- SrTaO3 [I4/mcm]: HSE06 mean atomic volume 13 Å^3/atom
- ordered In0.6Al0.4As0.4Sb0.6 [R3m], (0001) plane strained biaxially by -2%: PBEsol mean atomic volume 29 Å^3/atom
- SrAgAs [Immm]: HSE06 mean atomic volume 25 Å^3/atom [measured: SrAgAs (P63/mmc): volume 24.55 Å³/atom (diffraction)]
- NbPd [P4/mmm]: LDA mean atomic volume 15 Å^3/atom